formula & symmetry & case & functional & remark & result & expt. \\
\hline
cubic GaTi7N8 & #225 & - & DFT-r2SCAN & - & bulk modulus 288 GPa & - \\
ZrO2 & Pca21 & start: r²SCAN & G₀W₀@r2SCAN & - & min. E_g^dir (G0W0, r2SCAN start) 5.97 eV; minimum direct gap minus fundamental gap from G0W0 on top of r2SCAN 0.15 eV & ZrO2 (monoclinic, P21/c): smallest direct gap = 5.3 eV (electron energy loss spectroscopy) \\
tetragonal Nd5AgSe8 & #82 & - & r2SCAN+rVV10 & 4f moments left out & magnetization M 0.00 μB/atom & - \\
rhombohedral magnesium zirconium trioxide & #148 & - & DFT-HSE06 & - & theoretical minimum vertical gap between the valence and conduction bands 6.25 eV; theoretical electronic band gap E_g with SOC included 6.23 eV & - \\
Mg2PdAg & P4/mmm & (001) surface & RPBE & on the Mg side of (001), next to Mg and Pd & RPBE energy barrier for dissociative chemisorption of H2(g) 1.07 eV; RPBE transition-state energy for H2 dissociation 1.07 eV; RPBE dissociative adsorption energy of H2 (adjacent fragments) 0.26 eV & - \\
HfZr3 & P63/mmc & - & RPBE & - & E_ads(H) − E_ads(OH) (RPBE) 1.21 eV & - \\
orthorhombic Ta3SiC & #63 & - & DFT-r2SCAN & - & volumetric mass density 13.67 g/cm3; energy relative to the most stable decomposition products 12 meV/atom; cohesive energy 7.91 eV/atom; N(E_F) 0.40 per eV per atom & - \\
SrSmAlO4 & Cmcm & (010) surface & DFT-r2SCAN & - & surface energy 0.98 J/m² & - \\
TaIrTe4 & Pmn21 & - & r2SCAN+D4 & - & volumetric mass density 9.04 g/cm3; energy relative to the most stable decomposition products -35 meV/atom; N(E_F) 0.15 per eV per atom & - \\
orthorhombic MnFe4Si3 & #38 & - & DFT-r2SCAN & - & theoretical VBM–CBM gap 0.00 eV & - \\
orthorhombic LiGe3P3 & #55 & - & G₀W₀@r2SCAN (with r2SCAN's spin-orbit coupling added) & - & theoretical spin-orbit-corrected G0W0 minimum direct gap 1.82 eV; theoretical difference between the direct and fundamental band gaps (G0W0+SOC) 0.22 eV & - \\
orthorhombic Sc5SbSe4 & #71 & (011) surface & r2SCAN+rVV10 & - & E_vac − E_F 2.63 eV & - \\
CsCl-type TmAu & - & - & DFT-r2SCAN & - & formation enthalpy -0.98 eV/atom & - \\
tetragonal EuZn2Sn2 & #129 & (101) surface & r2SCAN+rVV10 & - & E_vac − E_F 3.27 eV & - \\
tetragonal CeCuAsH & #129 & (101) surface & DFT-r2SCAN & - & surface energy 1.08 J/m² & - \\
Ag2GaBS4 & I-4 & neutral Ag vacancy, Ag-rich & DFT-r2SCAN & - & energy of formation 0.75 eV & - \\